{"compound": "MgHg3Se3Te", "space_group": "P3m1", "method": "AM05", "elastic stiffness constant C44 [GPa]": 10.88, "Voigt-Reuss-Hill Poisson ratio ν_VRH": 0.374, "longitudinal sound velocity vl (polycrystalline) [km/s]": 3.064, "transverse sound velocity vt of the polycrystalline aggregate [km/s]": 1.373, "Debye temperature derived from elastic moduli [K]": 147.8}
{"compound": "Ru2Pt3", "space_group": "R-3m", "method": "r2SCAN+SOC", "electronic density of states near the Fermi level (within about 0.2 eV) [states/eV per atom]": 0.999}
{"compound": "ScNbO4", "space_group": "C2/m", "method": "MACE-MPA-0 (machine-learned potential)", "lowest optical-branch frequency at the BZ center (negative for an imaginary mode) [cm⁻¹]": 82.22}
{"compound": "SnZn3SSe3", "space_group": "Pmm2", "method": "PET-MAD-S 1.6 (machine-learned potential)", "cell volume per atom [Å³ per atom]": 24.8}
{"compound": "Ba4AlGaTe8", "space_group": "Pm", "method": "PBEsol", "formation enthalpy [eV per atom]": -1.16}
{"compound": "Cs2GeCl5I", "space_group": "I4mm", "method": "PBEsol", "remark": "doubtful", "static k value": 7.7}
{"compound": "Ga2Al3P5", "space_group": "I-4m2", "system": "at 3 GPa", "method": "GFN1-xTB (tight binding)", "lowest optical-branch frequency at the BZ center (negative for an imaginary mode) [cm⁻¹]": 78.57}
{"compound": "CuBiS2", "space_group": "R-3m", "method": "r2SCAN", "cell volume per atom [Å³ per atom]": 27.2, "expt.": "CuBiS2 (Pnma): volume 21.85 Å³/atom (diffraction)"}
{"compound": "MgCdSeTe", "space_group": "Cc", "method": "AM05+SOC", "remark": "doubtful: it includes the strain energy of another functional's geometry", "formation enthalpy [eV per atom]": -0.73}
{"compound": "SrCuAsF", "space_group": "P4/nmm", "system": "+3.38% shear strain between [100] and [001]", "method": "vdW-DF2", "electronic density of states near the Fermi level (within about 0.2 eV) [states/eV per atom]": 0.487, "elastic strain energy [meV atom⁻¹]": 2.106, "τ [GPa]": 0.983}
{"compound": "Ta2Zr2CN", "space_group": "P3m1", "method": "PBEsol", "product of resistivity and electron mean free path in the ab plane [10⁻¹⁶ Ω m²]": 15.56, "bulk resistivity × MFP, c direction [10⁻¹⁶ Ω m²]": 21.39, "Voigt-Reuss-Hill Poisson ratio ν_VRH": 0.354, "longitudinal sound velocity vl (polycrystalline) [km/s]": 5.187, "transverse sound velocity vt of the polycrystalline aggregate [km/s]": 2.463, "Debye temperature derived from elastic moduli [K]": 336.9}
{"compound": "TiS3", "space_group": "Cmcm", "system": "-1.5% biaxial strain in the (010) plane", "method": "r2SCAN+D3(BJ)", "unit cell dimension a [Å]": 4.899, "length of lattice vector b [Å]": 17.78, "lattice constant c [Å]": 3.349, "mass per unit volume [g cm⁻³]": 3.279, "⟨dNN⟩ [Å]": 2.239, "min. S–1NN distance [Å]": 2.033, "expt.": "unstrained TiS3 (P21/m): density 3.25 g/cm³ (x-ray)"}